Simulation summary

Within r²SCAN, BaSiF6 (space group Fm-3m, no. 225) is found to have a cell volume per atom of 20 Å³ per atom. Experimentally, BaSiF6 (R-3m) has a volume of 13.08 Å³/atom (diffraction). NbAuAl2 (space group P4/mmm, no. 123) ((100)-plane biaxial strain: +1%) was studied in PET-OMat-S (machine-learned potential), where its E(ε) − E(0) equals 1.832 meV/atom and its direction-averaged in-plane stress σip (positive for tension) equals 1.751 GPa. chalcopyrite CuGaS2 ((001)-plane biaxial strain: -0.75%) was studied in GGA-PBEsol, where its cell volume per atom equals 18 Å³ per atom. When unstrained CuGaS2 (I-42d) is measured, the volume is 18.72 Å³/atom (diffraction). Ca2LaNbO6 (space group I4/m) was studied in MACE-MPA-0 (machine-learned potential) (remark: without LO-TO splitting), where its highest-frequency Γ mode without LO–TO splitting equals 776 cm^-1. Within PET-MAD-S 1.6+D3(BJ) (machine-learned potential), LiCd2InSe4 (space group I-42m) is found to have an elastic stiffness coefficient c44 of 22.52 GPa, a maximum zone-centre phonon frequency ω_max of the modelled cell of 345.4 cm^-1, a Poisson's ratio (Hill) of 0.340, a vL (polycrystal) of 3.480 km/s, a speed of sound (shear waves, polycrystal) of 1.715 km/s and a Debye temperature from elastic constants of 191.2 K. Within HSE06, AgHfPO5 (space group C2/c, no. 15) is found to have a ΔEf of -2.5 eV/atom. Pb5ZnSe6 (space group C2/m, no. 12) was studied in HSE06, where its mean distance between the zinc site and the 6 closest atoms equals 2.786 Å. Within r²SCAN, CuAl2-type Ta2Ni (space group I4/mcm) is found to have an average DOS within approximately ±0.2 eV of the Fermi level of 0.873 states/eV per atom, a polarization-averaged intraband plasma energy of 3.972 eV, an intraband plasma frequency ωp (E ∥ ab) of 3.746 eV, a Drude plasma energy ħω_p along the c axis of 4.390 eV, an orientation-averaged ρλ product of 11.04 10⁻¹⁶ Ω m² and a ρλ figure of merit for basal-plane transport of 12.39 10⁻¹⁶ Ω m². V2In (space group I4/mmm, no. 139) ((001)-plane biaxial strain: -1%) was studied in HSE06, where its average DOS within approximately ±0.2 eV of the Fermi level equals 0.421 states/eV per atom, its ⟨vF⟩ equals 5.639 10⁵ m/s, its E(ε) − E(0) equals 3.108 meV/atom and its direction-averaged in-plane stress σip (positive for tension) equals -3.217 GPa. Within GGA-PBEsol, SrHfIr2Al (space group I-4m2, no. 119) is found to have an average DOS within approximately ±0.2 eV of the Fermi level of 0.513 states/eV per atom, a VRH shear modulus G of 41.94 GPa, a Hill Young's modulus EH of 113.2 GPa, an elastic stiffness coefficient c11 of 163.0 GPa, an elastic stiffness coefficient c12 of 96.17 GPa and an elastic stiffness coefficient c13 of 103.6 GPa. ScRh2Ni (space group P4/mmm, no. 123) was studied in PET-OMat-S (machine-learned potential), where its ΔEf equals -0.5 eV/atom. Within PET-OMat-S (machine-learned potential), SrPtGa2 (space group R-3m, no. 166) is found to have a B0 of 62 GPa. Ge2Sn (space group I4_1/amd, no. 141) was studied in HSE06, where its calculated E_gap equals 0.0 eV. Within HSE06+D3, HfCl2IBr (space group Pc, no. 7) is found to have a maximum zone-centre phonon frequency ω_max of the modelled cell of 296.8 cm^-1 and a ΔH_mix relative to HfCl2Br2 (P2/c) and HfCl2I2 (P2/c) of 2.118 meV/atom. Mo2RhC (space group P6_3/mmc, no. 194) was studied in r²SCAN, where its ρph(300 K) in the ab plane equals 27.78 μΩ-cm, its phonon-limited resistivity along the c axis at room temperature equals 23.82 μΩ-cm, its λ equals 0.780 and its electron mean free path at room temperature equals 2.937 nm. Within PET-OMat-S (machine-learned potential), SrBaSi (space group P4_2/mmc, no. 131) is found to have a min. optical phonon freq. at Γ (imag. as negative) of 22.15 cm^-1. Within LDA, Mg2PH (space group R-3m) (remark: without LO-TO splitting) is found to have a highest-frequency Γ mode without LO–TO splitting of 715 cm^-1. Al4TiGeO10 (space group Amm2, no. 38) was studied in GGA-PBEsol, where its calculated E_gap equals 3.2 eV. Within WC, Li3Au (space group Fm-3m, no. 225) is found to have a cell volume per atom of 15 Å³ per atom. In experiments on it, the volume is 15.64 Å³/atom (diffraction). Ba3Sc2ZrO9 (space group P-3m1, no. 164) was studied in r²SCAN, where its min. optical phonon freq. at Γ (imag. as negative) equals 86.54 cm^-1. ZrTaIr2 (space group Pm, no. 6) was studied in HSE06, where its calculated E_gap equals 0.0 eV. Within GGA-PBEsol, MgAg2GeSe4 (space group I-4, no. 82) (ε_[100] = -0.8%, uniaxial) is found to have an E(ε) − E(0) of 0.127 meV/atom and a uniaxial normal stress (compression negative) of -0.199 GPa. Within r²SCAN, LuNbO4 (space group F-43m, no. 216) is found to have a CBM effective mass of 0.98 m_e. Ta2Mo3 (space group I4/mmm, no. 139) was studied in N12, where its cell volume per atom equals 16 Å³ per atom.